DFT results

β-Si₃N₄ was studied in PET-MAD-S 1.6 (machine-learned potential), where its formation energy per atom equals -1.30 eV per atom. Measurements on it find a formation enthalpy of -828 kJ/mol (powder, 298.15 K, fluorine combustion calorimetry).

Within PBE, intermetallic Li₅Sn₇ [No. 107] is found to have a formation energy per atom of -0.18 eV per atom.